Calculated properties

According to SevenNet-l3i5+D3(BJ) (machine-learned potential), Sn2SiGeO8 [I-4m2, tetragonal] has an energy of formation of -1.88 eV/atom.

According to MS-B86bl, Sr2Ca2Si3GeN4 [Pm, monoclinic] (remark: doubtful: it includes the strain energy of another functional's geometry) has an energy of formation of -0.57 eV/atom.

At the DFT (r2SCAN) level, In2ScAl5N8 [Cm, monoclinic] shows an energy of formation of -1.20 eV/atom.

According to SevenNet-0 (machine-learned potential), CdGa2O4 [R3m, rhombohedral] has an energy of formation of -1.64 eV/atom. Measurements on CdGa2O4 (Fd-3m) find a formation enthalpy of -1356 kJ/mol (298 K, Kubaschewski's thermochemical tables).